Computed values

CaMn4BiO7 in C2, #5 was studied in DFT-r2SCAN, where its maximum site-projected spin moment equals 4.310 Bohr magnetons.
Cr2O3 in R-3c, #167 (+2.4% shear strain between [11-20] and [1-100]) was studied in RPBE, where its maximum site-projected spin moment equals 2.454 Bohr magnetons. Experiment gives unstrained Cr2O3 (corundum, R-3c) an ordered moment of 2.8 μB (for Cr, neutron diffraction).
HfTi2VO8 in Cmmm, #65 was studied in SCAN, where its maximum site-projected spin moment equals 0.946 Bohr magnetons.
Within DFT (LDA), a freestanding sheet of VTe2 (on the lattice of TaTe2) is found to have a maximum site-projected spin moment of 0.870 Bohr magnetons.
Sr2CuCrF10 in P-1, #2 was studied in PBE+U, where its maximum site-projected spin moment equals 2.630 Bohr magnetons.
Within SCAN, Li2CoGeO4 in P2/m, #10 (+2% uniaxial strain along [010]) is found to have a maximum site-projected spin moment of 2.643 Bohr magnetons.
Within DFT-PBE, Pr2TiAlO6 in R-3, #148 is found to have a maximum site-projected spin moment of 2.127 Bohr magnetons.
Within mBJ, CuCrO2 in C2/m, #12 (+1% biaxial strain in the (001) plane, other dimensions held) is found to have a maximum site-projected spin moment of 2.723 Bohr magnetons. In the lab, CuCrO2 (R-3m) shows an ordered moment of 2.8 μB (for Cr, give or take 0.2, the largest moment of an elliptical helix, at 5 K, by neutron diffraction, on a single crystal).
A freestanding sheet of NiBr2 (on the lattice of NiCl2) was studied in DFT-HSE06, where its maximum site-projected spin moment equals 1.568 Bohr magnetons.
KFeZr2F11 in C2/m, #12 was studied in PBE+U, where its maximum site-projected spin moment equals 3.800 Bohr magnetons.
LiFeS2O8 in C2/m (-1.5% biaxial strain in the (100) plane) was studied in DFT-PBEsol, where its maximum site-projected spin moment equals 3.797 Bohr magnetons, its total energy per atom referenced to zero strain equals 1.869 meV per atom and its ⟨σ∥⟩ (tension positive) equals -1.689 GPa. In experiments on unstrained LiFeS2O8 (P21/c), the ordered moment is 4.33 μB (for Fe, 1.85 K, neutron powder diffraction).
Within DFT-r2SCAN, NaFeO2 in C2/m, #12 (+1% uniaxial strain along [001]) is found to have a maximum site-projected spin moment of 4.072 Bohr magnetons. When unstrained NaFeO2 (β, Pna21) is measured, the ordered moment is 4.2 μB (for Fe, 290 K).
NbTi3O8 in C222, #21 (+4.5% shear strain between [100] and [010]) was studied in DFT-PBE, where its maximum site-projected spin moment equals 0.164 Bohr magnetons, its total energy per atom referenced to zero strain equals 3.233 meV per atom and its tangential stress equals 1.933 GPa.
Bi2FeAlO6 in R3 (+2.4% biaxial strain in the (11-20) plane) was studied in DFT-HSE06, where its maximum site-projected spin moment equals 4.185 Bohr magnetons.
Within DFT-PBE, Cs3NiCl5 in I4/mcm is found to have a maximum site-projected spin moment of 1.480 Bohr magnetons.
Zr6Mn7Ga8Sn8 in I4/mmm, #139 was studied in DFT-PBE, where its maximum site-projected spin moment equals 3.000 Bohr magnetons.